Calculated properties

KNa2Bi in No. 225, on the lattice of KNa2Sb by DFT-PBEsol -> avg. NN distance rNN 3.328 Å, average of the 8 shortest interatomic distances from the Bi site 3.328 Å
Sn3SSe5 in No. 156 by rev-vdW-DF2 (remark: without LO-TO splitting) -> top zone-centre optical mode 288 1/cm
InBiS4 in No. 13 by rSCAN (remark: doubtful: it includes the strain energy of another functional's geometry) -> formation energy from the elements -0.3 eV atom⁻¹
Sr3TiAl2O9 in No. 164, +1% biaxial strain in the (0001) plane by MACE-MPA-0 (machine-learned potential) (remark: without LO-TO splitting) -> top zone-centre optical mode 658 1/cm
YRhSi in No. 129 by hybrid DFT (HSE06) -> average volume per atom 19 Å³ per atom
Ir4Cu3 in No. 146 by HSE12 -> calculated bandgap 0.0 eV
RbPN2 in No. 227 by vdW-DF-cx -> CBM effective mass 0.47 m_0
SrMg2CuGa in No. 107 by PET-OMAD-S (machine-learned potential) -> bulk modulus 41 GPa
KSePS in No. 9 by hybrid DFT (HSE06) -> reciprocal of the direction-averaged inverse hole effective mass 1.782 m_0, maximum zone-centre vibrational frequency of the computational cell 562.6 1/cm
MgCdS2 in No. 115, -3.6% biaxial strain in the (001) plane by DFT-PBEsol -> calculated minimum vertical band gap 1.997 eV
YVB4 in P6/mmm by DFT (LDA) (remark: without LO-TO splitting) -> top zone-centre optical mode 813 1/cm
hafnium monosulfide in No. 194 by DFT (r2SCAN) -> N(E) within ~0.4 eV of EF 0.294 states/eV per atom, maximum zone-centre vibrational frequency of the computational cell 345.6 1/cm
Ta2NbTiS8 in No. 25 by HSE06+D3(BJ) (remark: doubtful: the cell isn't fully relaxed) -> N(E) within ~0.4 eV of EF 0.193 states/eV per atom, spin polarization near the Fermi level 26.02 %, largest single-site spin moment (m_max) 0.327 Bohr magnetons
Mg2ScSn in P4/mmm, at 6 GPa by BEEF-vdW (remark: without LO-TO splitting) -> top zone-centre optical mode 302 1/cm
Y4RuNi3 in P4/mmm by rev-vdW-DF2 -> N(E) within ~0.2 eV of EF 0.553 states/eV per atom
zinc in No. 225 by DFT (r2SCAN) -> average volume per atom 14 Å³ per atom [experiment: Zn (P63/mmc): volume = 15.21 Å³/atom (diffraction)]
SnGeSi3 in R3m by DFT (r2SCAN) -> formation energy from the elements 0.1 eV atom⁻¹
Sr2ZnO2Br2 in No. 12, -0.5% biaxial strain in the (100) plane by hybrid DFT (HSE06) -> calculated bandgap 5.1 eV
Pb2Zn2Se3Te in No. 160 by hybrid DFT (HSE06) -> formation energy from the elements -0.5 eV atom⁻¹
HfRuCoGa in No. 216 by DFT (r2SCAN) -> ρ_calc 11.89 g/cc, avg. NN distance rNN 2.646 Å, cell length a 6.110 Å, average of the 8 shortest interatomic distances from the Ru site 2.646 Å
SrCu2Al in P63/mmc by DFT (r2SCAN) -> resistivity ρ at 300 K 10 μΩ cm
NbRe3 in No. 131 by vdW-DF3-opt2 -> average volume per atom 16 Å³ per atom
La3Y3InGa2Ge3 in No. 5, +3% biaxial strain in the (001) plane by DFT (LDA) -> average volume per atom 26 Å³ per atom
Pt3Rh in P-6m2 by DFT-PBEsol -> formation energy from the elements 0.0 eV atom⁻¹